{"formula": "stolzite (lead tungstate)", "xc": "DFT-PBE", "volume [Å³/atom]": 15.8, "experimental value": "volume = 14.91 Å³/atom (diffraction)"}
{"formula": "ZrTi5N6 (zirconium titanium nitride)", "sg": "No. 12", "xc": "DFT-PBE", "density of states within about 0.4 eV of the Fermi level [states/eV per atom]": 0.430}
{"formula": "TaPtAl2 intermetallic", "sg": "No. 26", "xc": "DFT-r2SCAN", "density of states within about 0.2 eV of the Fermi level [states/eV per atom]": 0.457}
{"formula": "Cd2SeTe", "sg": "P3m1", "case": "(11-20) surface, 8.9 Å film", "xc": "HSE06@PBE", "ionization energy [eV]": 6.03}
{"formula": "SiGe2C2", "sg": "No. 8", "xc": "DFT-PBE", "volume [Å³/atom]": 14.1}
{"formula": "titanium dioxide", "sg": "No. 62", "case": "N_O center (2-fold site), 12.5% N", "xc": "DFT-PBEsol", "lattice constant a [Å]": 6.032, "lattice constant b [Å]": 3.774, "lattice constant c [Å]": 8.913, "mean distance from the doped site to its 2 nearest neighbours [Å]": 1.867, "change in volume per atom [%]": 2.140}
{"formula": "NaCl-type gadolinium nitride", "case": "(001) surface, 5.0 Å film", "xc": "DFT-PBE", "surface energy [J/m2]": 0.80}
{"formula": "Heusler FeCo2Ge", "case": "(110) surface, 4.0 Å film", "xc": "DFT-PBE", "work function [eV]": 4.45}